Simulation summary

| Formula | Symmetry | Case | experiment | Functional | Result |
|---|---|---|---|---|---|
| In3Ga2P4As | Imm2 | - | - | DFT (PBEsol) | hole mass (harmonic mean over directions) 0.119 m_e; shear modulus (Hill average) 37.01 GPa; Young's modulus (Hill average) 94.41 GPa; Poisson's ratio (Hill average) 0.276; Vickers hardness (empirical estimate) 5.588 GPa |
| calcite (calcium carbonate) | - | - | volume = 12.26 Å³/atom (diffraction) | PET-OMAD-S (machine-learned potential) | volume 12.1 Å³ per atom |
| orthorhombic Ir5Co3Al8 | Amm2 | Pd on the Ir site (site 2 of 5), 20% Pd doping | - | DFT (LDA) | density of states within about 0.4 eV of the Fermi level 0.366 states/eV per atom |
| rhombohedral SnGe (0001) | R-3m | film thickness: 7.1 Å, termination: H | - | DFT (PBEsol) | surface energy relative to the bulk and H2 molecules 0.413 J/m² |